Crystal; Symmetry; Case; Functional; Bulk modulus [GPa]; experiment
AGS; P4̄m2; -; r2SCAN; 69; AgGaS2 (chalcopyrite, I-42d): bulk modulus 67 GPa
ZnAuPt₂; P4/mmm; -; HSE06; 193; -
CaSrGe₂O₆; Pmma; 2 + 2 superlattice; MACE-MPA-0 (machine-learned potential); 160; -
Mo2C; P-3m1; -; HSE06; 305; Mo2C (Pbcn): bulk modulus 307 GPa (by high-pressure x-ray diffraction)